We ran HISS+SOC on cubic CoIn$_{4}$ [Pm$\bar{3}$m, no. 221] and found that its N(E) within ~0.2 eV of E$_{F}$ is 0.291 states/eV per atom.
When tetragonal InRu$_{2}$Y$_{3}$ [P4/mmm, no. 123] ((110) plane strained biaxially by -2%) is calculated with DFT-PBEsol, the lowest q = 0 optical phonon frequency ν$_{opt}$ (minus sign if imaginary) is 62.06 1/cm.
We ran r2SCAN+rVV10 on CaF2-type NiSi$_{2}$ (ε = +3% along [110], all other strain components zero) and found that its N(E) within ~0.2 eV of E$_{F}$ is 0.279 states/eV per atom, its average Fermi velocity is 6.589 10⁵ m/s, its Drude ħω_p (rms average over x, y and z) is 5.396 eV, its bulk resistivity × MFP, directional mean is 13.70 10⁻¹⁶ Ω m², its strain-induced change in total energy is 8.668 meV atom⁻¹ and its uniaxial stress σ (positive in tension) is 7.101 GPa. Experimentally, unstrained NiSi2 (Fm-3m) has a plasma energy of 4.6 eV.
When trigonal As$_{3}$Ga$_{2}$In$_{2}$P [P3m1, no. 156] (uniaxial strain ε = +2.4% along [0001]) is calculated with CAM-B3LYP, the atomic volume is 25 Å³/atom.
When rhombohedral Ag$_{2}$BiBr$_{6}$Na [R3, no. 146] is calculated with DFT (LDA), the atomic volume is 28 Å³/atom.
When Ti2Ge [P-62m] is calculated with DFT-r2SCAN, the enthalpy of formation is -0.7 eV per atom.
We ran DFT-r2SCAN on Cs2NaInI4 [P2/m] (remark: without LO-TO splitting) and found that its top zone-centre optical mode is 105 1/cm.
When Hf5Ta [P-62m] is calculated with DFT-PBEsol, the lowest q = 0 optical phonon frequency ν$_{opt}$ (minus sign if imaginary) is 54.42 1/cm.